First-principles data

When a H-for-O substitution (2-fold site) in As2 Ba3 O8 [R-3m] (1 in 16) is calculated with r²SCAN (remark: doubtful: differences from other cells or methods may come from unequal k-meshes, smearings or other settings), the largest spin moment on one atom is 0.183 μB.
We ran GGA-PBEsol on the (110) surface of Fe2HfF8 [I-42m] (7.0 Å film) and found that its largest spin moment on one atom is 3.502 μB.
We ran HSE12s on double perovskite Y2CoMnO6 and found that its largest spin moment on one atom is 2.975 μB.
In experiments on Ba1 La2 Mn1 S5 (I4/mcm), the ordered moment is 4.21 μB (for Mn, 7 K, powder neutron diffraction). When Ba1 La2 Mn1 S5 [I4/mcm] is calculated with AM05+U (remark: not the ground state), the largest spin moment on one atom is 4.338 μB.
When Bi1 F5 Ni1 [C2/c] is calculated with PBEsol+U (remark: not the ground state), the largest spin moment on one atom is 1.789 μB.
We ran mBJ on Al1 Cr1 [Fd-3m] and found that its largest spin moment on one atom is 1.746 μB.
We ran DD-RSH-CAM on a neutral F vacancy (site 1 of 3) in MgInF5 [C2/c] (28-atom cell) (remark: doubtful: differences from other cells or methods may come from unequal k-meshes, smearings or other settings) and found that its largest spin moment on one atom is 0.157 μB.
When Br1 I5 Ti2 [Amm2] is calculated with r2SCAN+D3(BJ), the largest spin moment on one atom is 0.924 μB.